| compound | symmetry | theory | result | observed |
|---|---|---|---|---|
| Li2ScInBr6 | C2/m | r2SCAN+rVV10 | calculated energy band gap 1.50 eV | - |
| barium molybdenum oxide BaMoO3 | C2/c | r2SCAN+U | heat of formation -2.61 eV atom⁻¹ | BaMoO3 (Pm-3m): formation enthalpy -1227 kJ/mol, or -2.543 eV per atom (give or take 0.031, at 298 K, by bomb calorimetry and emf) |
| LiMnGe2As4 | I-4 | the learned potential PET-OMATPES, at its own relaxed structure and not DFT's | volume V after geometry optimisation with a machine-learned force field 23.11 Å^3/atom; formation energy ΔEf with structures relaxed and evaluated by a machine-learned interatomic potential -0.227 eV atom⁻¹; machine-learned force field energy above the hull of competing phases at MLFF-optimised geometries 74 meV per atom | - |
| RbCsCN2 | P-3m1 | r2SCAN | net magnetic moment μ 0.00 μ_B/atom | - |
| GdMg2Pd intermetallic | Cmcm | PBE | shear modulus 27.1 GPa; Young modulus 70 GPa | - |
| nickel zinc germanide NiZnGe | P4/mbm | r2SCAN | shear modulus 61 GPa; Young modulus 159 GPa | - |
| lithium chromium selenide LiCr5Se8 | C2/m | r2SCAN | net magnetic moment μ 1.07 μ_B/atom | - |
| zincochromite (zinc chromite) | - | PBE | heat of formation -1.87 eV atom⁻¹ | formation enthalpy -1548.1 kJ/mol (298 K) |